{"formula": "Tl2ZrSe3", "sg": "P21/m", "xc": "HSEsol", "volume [Å³ per atom]": 27.6}
{"formula": "Na4SiO4", "sg": "P-1", "xc": "r²SCAN", "volume [Å³ per atom]": 12.6, "experiment": "volume 12.71 Å³/atom (diffraction)"}